PBEsol gives TaSiC₂ (P3m1, trigonal) a mean atomic volume of 12.1 Å^3/atom. As measured, unstrained TiSe2 (P-3m1) has a volume of 21.80 Å³/atom (diffraction). r2SCAN+D3(BJ) gives 1T-TiSe2 (P-3m1) (+2% biaxial strain in the (0001) plane) a mean atomic volume of 22.3 Å^3/atom. LDA predicts that CuPt-ordered GaP₀.₅As₀.₅ (R3m, rhombohedral) (under 1 GPa) has a mean atomic volume of 20.9 Å^3/atom. PET-OMat-S (machine-learned potential) gives ZnAgNiTa (P4mm, tetragonal) (under 8 GPa) a mean atomic volume of 14.3 Å^3/atom. SevenNet-0 (machine-learned potential) predicts that PdCoRu₂Si₈ (R-3m, rhombohedral) has a mean atomic volume of 14.7 Å^3/atom. As measured, VBO3 (R-3c) has a volume of 8.64 Å³/atom (diffraction). PBE gives calcite-type VBO3 (R-3c) (no spin) a mean atomic volume of 9.0 Å^3/atom. LDA gives Bi₄NO₄I (C2/m, monoclinic) a mean atomic volume of 18.3 Å^3/atom. r2SCAN gives CsCl-type ruthenium monosilicide (biaxially strained by +1.5% in the (110) plane) a mean atomic volume of 12.6 Å^3/atom. PET-OMat-S (machine-learned potential) predicts that AgAu2 (Immm) (-4.5% biaxial strain in the (001) plane) has a mean atomic volume of 17.6 Å^3/atom. PBE+U predicts that SrBi2Fe2O7 (R32) has a mean atomic volume of 18.5 Å^3/atom. Experiment gives unstrained Na2Te (Fm-3m) a volume of 32.42 Å³/atom (diffraction). PBE+D3(BJ) gives Na2Te (Fm-3m) (+0.8% uniaxial strain along [111]) a mean atomic volume of 31.2 Å^3/atom. As measured, BiOCl (P4/nmm) has a volume of 18.59 Å³/atom (diffraction). PBEsol predicts that tetragonal BiOCl (P4/nmm) has a mean atomic volume of 18.4 Å^3/atom. SevenNet-l3i5+D3(BJ) (machine-learned potential) gives Zn₂Mg₂S₃Se (P3m1, trigonal) (biaxially strained by +1.6% in the (0001) plane) a mean atomic volume of 22.1 Å^3/atom. PBE predicts that WZrO₅ (P1, triclinic) has a mean atomic volume of 14.6 Å^3/atom. TPSS gives WHfO₅ (Pmn2₁, orthorhombic) a mean atomic volume of 14.5 Å^3/atom. SevenNet-0 (machine-learned potential) gives Y6ScAlN8 (C2/m) (-2% uniaxial strain along [001]) a mean atomic volume of 13.5 Å^3/atom.